Computed values

Calculations on YBiO3 (P3m1) (1 + 1 superlattice) with r2SCAN yield a calculated bandgap of 2.95 eV. In experiments on YBiO3 (defective fluorite-type cubic, Fm-3m), the smallest direct gap is 3.6 eV (film, spectroscopic ellipsometry and optical transmission).
Calculations on Ru3P2 (P-3m1) with HSE06 yield a calculated bandgap of 0.00 eV.
With PBEsol, we obtain for LaSc3As2P2 (Cmm2) (2 + 2 superlattice) a calculated bandgap of 0.00 eV.
With PBEsol, we obtain for AgCu2 (Cmcm) a calculated bandgap of 0.00 eV.
Calculations on SrLiBiTe3 (P21/m) with PBEsol yield a calculated bandgap of 1.13 eV.
With PBEsol, we obtain for BaSrCa4SeTe5 (Cm) (1 + 1 superlattice) a calculated bandgap of 1.32 eV.
Calculations on CuAl2-type AgIn2 with vdW-DF-cx yield a calculated bandgap of 0.00 eV. In experiments on it, the band gap is 0 eV (C16, a metal, no gap).
With HSE06, we obtain for CaRu2SiGe (I4mm) a calculated bandgap of 0.00 eV.
With SOGGA, we obtain for hafnium ditelluride (P63mc) a calculated bandgap of 0.00 eV.
Calculations on Ba4AgAuO4F2 (C2/m) with HISS+SOC yield a calculated bandgap of 4.05 eV.
Calculations on Ti4NiPt (P4/nmm) (2 + 2 superlattice) with HSE06 yield a calculated bandgap of 0.00 eV.
With LDA, we obtain for ZrGaSn2 (I4/mmm) a calculated bandgap of 0.00 eV.
With WC, we obtain for Pt3Au (Pm-3m) a calculated bandgap of 0.00 eV.
With HSE06, we obtain for ZnPd3 (P63/mmc) a calculated bandgap of 0.00 eV.
Calculations on Fe4Ti2SiGe (P4/mmm) (3 + 3 superlattice) with HSE06 yield a calculated bandgap of 1.89 eV.
Calculations on Mn3Fe3Co2 (P21/m) (2 + 2 superlattice) with HSE06 yield a calculated bandgap of 0.00 eV.
Calculations on ordered Y3Zn0.5Cd0.5N (P4/mmm) (1 + 1 superlattice) with HSE06 yield a calculated bandgap of 0.00 eV.
With GLLB-SC, we obtain for Ti2Ru3Sb2 (R3m) a calculated bandgap of 0.79 eV.
Calculations on ordered Zr0.5Ti0.5SiO4 (I-4m2) (1 + 1 superlattice) with ωB97X yield a calculated bandgap of 9.44 eV.
With optB88-vdW, we obtain for TiRhCu4 (F-43m) a calculated bandgap of 0.00 eV.
With HSE06, we obtain for Fe4MnCoPt4Ni2 (P4mm) (2 + 2 superlattice) a calculated bandgap of 0.00 eV.
Calculations on MgHfZrIn (Pmmm) (2 + 2 superlattice) with HISS yield a calculated bandgap of 0.00 eV.
With LDA, we obtain for ordered GeSe0.25S0.25Te0.5 (Pm) (2 + 2 superlattice) (remark: doubtful: the gap is so narrow that the bands may be crossed or inverted) a calculated bandgap of 0.02 eV.
Calculations on Ni2Al3 (I4/mmm) with HSE06 yield a calculated bandgap of 0.00 eV.